Computed values

| compound | space group | observed | theory | result |
|---|---|---|---|---|
| Rb2AgCoCl6 | P-3m1 | - | PBEsol | elastic constant C13 2.02 GPa; elastic constant C33 31.51 GPa; elastic constant C44 2.22 GPa; Poisson's ratio from the Hill-averaged bulk and shear moduli 0.294 |
| chalcopyrite AgGaS2 | I-42d | C13 = 59.2 GPa (chalcopyrite, Brillouin scattering), C33 = 75.8 GPa (chalcopyrite, Brillouin scattering), C44 = 24.9 GPa (average of published measurements), Poisson's ratio = 0.37 | r²SCAN | elastic constant C13 60.92 GPa; elastic constant C33 80.16 GPa; elastic constant C44 21.90 GPa; Poisson's ratio from the Hill-averaged bulk and shear moduli 0.375; polycrystalline longitudinal sound velocity 4.531 km/s; S-wave velocity of the polycrystalline material 2.024 km/s |
| Al2SSe2 | I41md | - | PBEsol | elastic constant C13 9.38 GPa; elastic constant C33 44.69 GPa; elastic constant C44 17.51 GPa; Poisson's ratio from the Hill-averaged bulk and shear moduli 0.301; polycrystalline longitudinal sound velocity 3.842 km/s; S-wave velocity of the polycrystalline material 2.048 km/s |
| BaHfO6P2 | R-3, no. 148 | - | r²SCAN | elastic constant C13 49.65 GPa; elastic constant C33 91.65 GPa; elastic constant C44 41.71 GPa; Poisson's ratio from the Hill-averaged bulk and shear moduli 0.247; polycrystalline longitudinal sound velocity 4.811 km/s; S-wave velocity of the polycrystalline material 2.787 km/s |